Calculated properties

RhTeCl in No. 164
functional: vdW-DF-cx
calculated electronic band gap: 0.25 eV
experiment: RhTeCl (Cm): band gap 0.7 eV (295 K, transmission EELS onset)

CaBeSi in P63/mmc
functional: PBE
atomic volume: 18.9 Å³/atom

HfK2O3 in No. 62
functional: r2SCAN
r2SCAN high-frequency relative permittivity: 2.85

Re3W3Zr2Th in No. 164, (0001) slab, another cut
functional: r2SCAN
surface energy per unit area: 2.03 J/m²